Simulation summary

antipovite (Cu5O10P2) by r2SCAN+U -> highest magnetic moment on any atom 0.70 μ_B, μ_0M_s 0.00 T, energy change from FM to the most stable non-FM ordering -16 meV per magnetic atom
NiAs-type FeSb by r²SCAN -> highest magnetic moment on any atom 2.51 μ_B, μ_0M_s 0.00 T, abs(P(EF)) 0.00 %, energy change from FM to the most stable non-FM ordering -65.4 meV per magnetic atom
SrLaMnSbO6 (space group P21) by r²SCAN -> highest magnetic moment on any atom 4.11 μ_B, μ_0M_s 0.00 T, energy change from FM to the most stable non-FM ordering -24 meV per magnetic atom
Ba2CoGe4Ni4 (space group C2/m) by r²SCAN (remark: the magnetic order is undecided) -> highest magnetic moment on any atom 1.69 μ_B, μ_0M_s 0.09 T, abs(P(EF)) 9 %, energy change from FM to the most stable non-FM ordering -1.6 meV per magnetic atom
orthorhombic SnTi3 by r²SCAN -> highest magnetic moment on any atom 0.91 μ_B, μ_0M_s 0.00 T, abs(P(EF)) 0.00 %, energy change from FM to the most stable non-FM ordering -33 meV per magnetic atom
PTi (space group I41md) by r²SCAN (remark: the magnetic order is undecided) -> highest magnetic moment on any atom 0.49 μ_B, μ_0M_s 0.28 T, abs(P(EF)) 9 %, energy change from FM to the most stable non-FM ordering 1.6 meV per magnetic atom
Dy3Fe6Ge5 (space group Immm) by r²SCAN (remark: 4f moments left out) -> highest magnetic moment on any atom 2.73 μ_B, μ_0M_s 0.00 T, abs(P(EF)) 0.00 %, energy change from FM to the most stable non-FM ordering -39 meV per magnetic atom
ScMn6AlGe5 (space group P-6m2) by r²SCAN -> highest magnetic moment on any atom 3.05 μ_B, μ_0M_s 0.00 T, abs(P(EF)) 0.00 %, energy change from FM to the most stable non-FM ordering -8 meV per magnetic atom
Ca3Mg2Ni13 (space group R-3m) by r²SCAN -> highest magnetic moment on any atom 0.55 μ_B, μ_0M_s 0.22 T, abs(P(EF)) 40 %, energy change from FM to the most stable non-FM ordering 12 meV per magnetic atom
B4Mn3W3 (space group Amm2) by r²SCAN -> highest magnetic moment on any atom 2.48 μ_B, μ_0M_s 0.00 T, abs(P(EF)) 0.00 %, energy change from FM to the most stable non-FM ordering -13 meV per magnetic atom
Al4Fe3Mn (space group I4/mmm) by r²SCAN -> highest magnetic moment on any atom 3.19 μ_B, μ_0M_s 0.65 T, abs(P(EF)) 30 %, energy change from FM to the most stable non-FM ordering -90 meV per magnetic atom
FeNiSb4 (space group P21/c) by r²SCAN -> highest magnetic moment on any atom 1.53 μ_B, μ_0M_s 0.00 T, abs(P(EF)) 0.00 %, energy change from FM to the most stable non-FM ordering -62 meV per magnetic atom
Zr6MnBi2 (space group P-62m) by r²SCAN -> highest magnetic moment on any atom 3.02 μ_B, μ_0M_s 0.00 T, abs(P(EF)) 0.00 %, energy change from FM to the most stable non-FM ordering -15 meV per magnetic atom
CdO3V (space group Pnma) by r2SCAN+U -> highest magnetic moment on any atom 0.73 μ_B, μ_0M_s 0.17 T, energy change from FM to the most stable non-FM ordering 1 meV per magnetic atom; vs measured: net moment = 0.2 μB/atom (roughly, at 2 K, by SQUID magnetometry, on a polycrystal)
MnPt2Al4 (space group R-3m) by r²SCAN -> highest magnetic moment on any atom 3.66 μ_B, μ_0M_s 0.00 T, abs(P(EF)) 0.00 %, energy change from FM to the most stable non-FM ordering -21 meV per magnetic atom
Co4MnTa (space group F-43m) by r²SCAN -> highest magnetic moment on any atom 3.61 μ_B, μ_0M_s 1.47 T, abs(P(EF)) 38 %, energy change from FM to the most stable non-FM ordering 81 meV per magnetic atom
La2MgMnO6 (space group R-3) by HSE -> highest magnetic moment on any atom 2.57 μ_B, μ_0M_s 0.00 T, energy change from FM to the most stable non-FM ordering -4 meV per magnetic atom
Ag6AlF12 (space group R-3) by r²SCAN (remark: the magnetic order is undecided) -> highest magnetic moment on any atom 0.32 μ_B, μ_0M_s 0.13 T, abs(P(EF)) 100 %, energy change from FM to the most stable non-FM ordering 2 meV per magnetic atom
Cl6Cs2CuMn (space group C2/m) by r2SCANh -> highest magnetic moment on any atom 4.45 μ_B, μ_0M_s 0.16 T, energy change from FM to the most stable non-FM ordering -3 meV per magnetic atom
Ni4O9P2 (space group P21/c) by r2SCAN+U (remark: the magnetic order is undecided) -> highest magnetic moment on any atom 1.72 μ_B, μ_0M_s 0.30 T, energy change from FM to the most stable non-FM ordering -5 meV per magnetic atom
LiV3O6 (space group P1) by r2SCAN+U+rVV10 -> highest magnetic moment on any atom 1.42 μ_B, μ_0M_s 0.00 T, energy change from FM to the most stable non-FM ordering -1 meV per magnetic atom
MoNb3O6 (space group P1) by r2SCAN+U -> highest magnetic moment on any atom 1.18 μ_B, μ_0M_s 0.00 T, abs(P(EF)) 0.00 %
ScCo2Al (space group Fm-3m) by r²SCAN (remark: the magnetic order is undecided) -> highest magnetic moment on any atom 0.64 μ_B, μ_0M_s 0.00 T, abs(P(EF)) 0.00 %, energy change from FM to the most stable non-FM ordering -1 meV per magnetic atom
alpha-Fe2O3 (space group R-3c) by r2SCAN+U -> highest magnetic moment on any atom 3.89 μ_B, μ_0M_s 0.00 T, energy change from FM to the most stable non-FM ordering -253.8 meV per magnetic atom; vs measured: ordered moment = 5 μB (α, corundum, for Fe), saturation magnetisation = 0.00327 T (hematite (α), weak ferromagnetism)
C2GeV3 (space group P63/mmc) by r²SCAN -> highest magnetic moment on any atom 0.40 μ_B, μ_0M_s 0.00 T, abs(P(EF)) 0.00 %, energy change from FM to the most stable non-FM ordering -5 meV per magnetic atom
Ba2NiWO6 (space group Fm-3m) by r2SCAN+U -> highest magnetic moment on any atom 1.73 μ_B, μ_0M_s 0.00 T, energy change from FM to the most stable non-FM ordering -12 meV per magnetic atom; vs measured: ordered moment = 2.3 μB (perovskite, for Ni, neutron diffraction)
SmCoAsO (space group P4/nmm) by r²SCAN (remark: 4f moments left out; the magnetic order is undecided) -> highest magnetic moment on any atom 0.62 μ_B, μ_0M_s 0.10 T, abs(P(EF)) 35 %, energy change from FM to the most stable non-FM ordering 0.0 meV per magnetic atom
Eu2Ni2Ir (space group Immm) by r²SCAN -> highest magnetic moment on any atom 6.73 μ_B, μ_0M_s 1.65 T, abs(P(EF)) 63 %, energy change from FM to the most stable non-FM ordering 38 meV per magnetic atom
Al2VS4 (space group P-3m1) by r2SCAN+rVV10 -> highest magnetic moment on any atom 2.28 μ_B, μ_0M_s 0.00 T, energy change from FM to the most stable non-FM ordering -112 meV per magnetic atom
AlFe3Pt4 (space group Pmmm) by r²SCAN -> highest magnetic moment on any atom 3.29 μ_B, μ_0M_s 1.11 T, abs(P(EF)) 57 %, energy change from FM to the most stable non-FM ordering 21 meV per magnetic atom
GaIrZr4 (space group P4/mcc) by r²SCAN (remark: the magnetic order is undecided) -> highest magnetic moment on any atom 0.17 μ_B, μ_0M_s 0.00 T, abs(P(EF)) 0.00 %, energy change from FM to the most stable non-FM ordering -3 meV per magnetic atom
Ba4Cu6Nd2O13 (space group Fmmm) by r²SCAN (remark: 4f moments left out) -> highest magnetic moment on any atom 0.50 μ_B, μ_0M_s 0.00 T, energy change from FM to the most stable non-FM ordering -65 meV per magnetic atom